First-principles data

1. full-Heusler Co2MnAl: DFT (r2SCAN) maximum local magnetic moment 2.86 μB, Js 1.06 T, magnitude of the spin polarisation P at the Fermi energy 38 %, energy of the lowest non-ferromagnetic order relative to the ferromagnetic state 40 meV per magnetic atom [lab value: saturation magnetisation 0.988 T (bulk)]
2. Ba7BiW16O48 (space group P1): r²SCAN+U formation enthalpy -2.4 eV per atom
3. Nd2Zr2O7 (neodymium zirconate) (space group Fd-3m): PBEsol, at 300 K with vibrations V(300 K) from PBEsol including phonons 13.91 Å^3/atom [lab value: volume 13.86 Å³/atom (diffraction)]
4. MgPtIn (space group F-43m): DFT (r2SCAN) lowest formation energy of an AB + BA antisite defect pair 0.22 eV
5. Sc4Pb2C (space group I4/mmm): DFT (r2SCAN) atomic volume 22 Å^3/atom
6. ScTi9N9 (space group P-1), dilute Cd solute: DFT (r2SCAN) solution energy of Cd 3.61 eV, Cd solution enthalpy at saturation 3.61 eV, ΔV_rel(Cd) 5.8 Å3
7. Ni3Pt2 (space group Cmmm): DFT (r2SCAN) net spin moment 0.7 μB/atom
8. Bi2ZrO5 (space group Pnma), vanadium replacing zirconium: r²SCAN, against HSE06's band edges donor level below the CBM 1.68 eV, acceptor ionisation energy (EA − EV) 1.33 eV, deepest defect level measured from the nearest band edge 1.08 eV
9. Sc3Te (space group Cmcm), (001) surface: DFT (PBEsol) surface energy per unit area 1.1 J/m²
10. CrGe2O6 (space group P42/mnm): r²SCAN+U (remark: the magnetic order is undecided) maximum local magnetic moment 1.75 μB, Js 0.00 T, energy of the lowest non-ferromagnetic order relative to the ferromagnetic state -0.4 meV per magnetic atom
11. Bi4GeTe7 (space group P-3m1): r²SCAN+rVV10 atomic volume 34 Å^3/atom
12. (01-15)-oriented MnPd4Al3 surface (space group R-3m): DFT (r2SCAN) surface energy per unit area 1.5 J/m²